Calculated properties

We ran LDA+U on Mg4GeSnO8 (P2/m) and found that its direction-averaged hole mass m_h (harmonic mean) is 1.707 m_0.
We ran PBE on ZrAl (Pm-3m) and found that its D(E) averaged from about 0.2 eV below to about 0.2 eV above E_F is 1.140 states/eV per atom and its average band velocity magnitude at E_F is 3.425 10⁵ m/s.
We ran PBE on Li5SbO5 (C2/m) (+1.5% uniaxial strain along [001]) (remark: doubtful) and found that its direction-averaged hole mass m_h (harmonic mean) is 2.748 m_0.
We ran r2SCAN+rVV10 on Sc2GeSiO7 (Cm) (-1.6% biaxial strain in the (001) plane) and found that its effective mass of electrons is 2.30 m_0.
When HfVN2 (P-6m2) is calculated with PET-OMat-S (machine-learned potential), the volume is 10 Å3/atom.
When LaLuB6C6 (R3m) is calculated with PBEsol, the a-axis lattice constant is 6.079 Å, the lattice parameter c is 12.55 Å, the volumetric mass density is 5.589 g/cm3 and the avg. NN distance r_NN is 1.659 Å.
When β-Si3N4 (P63/m) (+2.4% uniaxial strain along [1-100]) is calculated with r²SCAN, the direction-averaged hole mass m_h (harmonic mean) is 1.052 m_0, the energy relative to the unstrained structure is 6.419 meV atom⁻¹ and the uniaxial stress (+ tensile, − compressive) is 8.440 GPa.
When CuAlTi2O6 (R3) (-2.25% biaxial strain in the (0001) plane) is calculated with PBEsol (remark: doubtful), the ε_∞ (isotropic average) is 9.912 and the isotropically averaged refractive index n(λ → ∞) is 3.148.
We ran HSE06@PBE on gamma-Sn3N4 and found that its computed min. direct gap is 1.552 eV. In experiments on Sn3N4 (Fd-3m), the band gap is 1.6 eV (γ, spinel, direct, approximate).
We ran MACE-MPA-0 (machine-learned potential) on HfZrTiSe6 (P3m1) and found that its volume is 21 Å3/atom.
When Ga3AlP4 (P3m1) (+2% uniaxial strain along [0001]) is calculated with GFN1-xTB (tight binding), the energy relative to the unstrained structure is 3.585 meV atom⁻¹ and the uniaxial stress (+ tensile, − compressive) is 2.562 GPa.
We ran SevenNet-0 (machine-learned potential) on MgZnO2 (R-3m) and found that its total-energy difference E − E_Cm is 33.04 meV atom⁻¹.
We ran LDA on ScIn2B3N6 (P31m) and found that its effective mass of electrons is 0.53 m_0.
When Li2ScAlO4 (P-3m1) is calculated with r²SCAN, the formation energy from the elements is -2.8 eV per atom.
We ran PBEsol on TaWAs2 (Pmm2) (-1% uniaxial strain along [001]) and found that its a-axis lattice constant is 3.355 Å, its lattice parameter b is 3.409 Å, its lattice parameter c is 5.741 Å, its volumetric mass density is 13.02 g/cm3, its avg. NN distance r_NN is 2.566 Å and its smallest first-neighbour distance of tantalum is 2.580 Å.
We ran PBE+U on CaGd2Cu13Tl2 (R-3m) and found that its volume is 16 Å3/atom.
We ran GFN1-xTB (tight binding) on WMoS3Se (P3m1) (+1% biaxial strain in the (0001) plane) and found that its effective mass of electrons is 0.83 m_0.
When Ti2IrCu (P4/mmm) (on the lattice of Ti2CoCu) is calculated with vdW-DF-C09, the D(E) averaged from about 0.2 eV below to about 0.2 eV above E_F is 0.827 states/eV per atom and the average band velocity magnitude at E_F is 2.334 10⁵ m/s.
We ran Tersoff (force field) on SiGe (P3m1) (at 2 GPa) (remark: without LO-TO splitting) and found that its maximum zone-center phonon frequency (no LO-TO splitting) is 520 cm-1. Measurements on Si0.5Ge0.5 (diamond-type random alloy, Fd-3m) find a highest zone-centre phonon of 490 cm⁻¹ (film, 300 K, Raman scattering).
When beta-Ge3N4 (+1.2% biaxial strain in the (0001) plane) is calculated with PBEsol (remark: doubtful), the direction-averaged hole mass m_h (harmonic mean) is 3.569 m_0 and the energy relative to the unstrained structure is 4.099 meV atom⁻¹.
When AuIn4 (I4/mmm) is calculated with PBE, the minimum optical phonon frequency ω_min at the Γ point (imaginary modes negative) is 17.86 cm-1.
When Zn2SeTe (P-4m2) (+1% uniaxial strain along [110]) is calculated with PBE, the volume is 27 Å3/atom.
We ran r²SCAN on Ni2VCr3O8 (Cm) and found that its maximum spin magnetic moment on a single atom is 2.840 Bohr magnetons.
When Cs2BiAsO4 (C2) is calculated with r²SCAN (remark: doubtful: it includes the strain energy of another functional's geometry), the formation energy from the elements is -1.5 eV per atom.